compound	space group	system	method	remark	result	experiment
Ga4As3P	P-43m	-	DFT (PBE)	-	ΔH_mix relative to GaP (F-43m) and GaAs (F-43m) 6.761 meV/atom	-
rhombohedral Si7C3Ge4	R3m, No. 160	-	DFT-LDA	-	DOS within ~0.4 eV of EF 0.123 states/eV per atom	-
α-Sn	-	-	GFN1-xTB (tight binding)	-	volume 34.4 Å³/atom	volume 34.19 Å³/atom (diffraction)
lautite (CuAsS)	-	-	DFT (PBE)	-	DOS within ~0.4 eV of EF 0.106 states/eV per atom	-
zinc-blende GaP	-	(110) facet, 3.8 Å thick	HSE06@PBE	-	calculated electronic band gap 2.57 eV	bulk GaP (zinc blende, F-43m): band gap 2.26 eV (indirect)
o-P2O5	-	neutral oxygen vacancy (site 2 of 3), supercell of 42 atoms, under phosphorus-rich conditions	DFT (PBE)	-	defect formation enthalpy ΔHf 1.45 eV	-
monoclinic HfTiO4	P2_1, No. 4	(100) facet, 14.6 Å thick	DFT (PBEsol)	-	E_vac − E_VBM 7.30 eV	-
CoCuAl	F-43m	(110) surface, 3.9 Å film	WC	-	DOS within ~0.2 eV of EF 0.977 states/eV per atom; spin polarization near the Fermi level -52.46 %; largest on-site spin moment 0.839 μB	-
Mg2AsBr	R3m	-	DFT-LDA	doubtful: it includes the strain energy of another functional's geometry	formation energy per atom -0.84 eV atom⁻¹	-
orthorhombic TiRuO4	Cmmm, No. 65	(100) facet, 6.5 Å thick	r²SCAN+D3(BJ)	-	conduction band minimum below the vacuum level 5.72 eV	-
orthorhombic Zr2Pt2SiGe3	Pmm2, No. 25	-	DFT-LDA	-	D_calc 10.28 g/cm3; average nearest-neighbor distance ⟨dNN⟩ 2.616 Å; cell parameter a 3.683 Å; lattice constant b 7.448 Å; c lattice constant 4.819 Å; mean nearest-neighbour (NN) distance of silicon for a coordination number of 8 2.688 Å	-
hexagonal Ba2PtAuAs2	P-6m2, No. 187	-	SevenNet-0 (machine-learned potential)	-	bulk modulus B0 57 GPa	-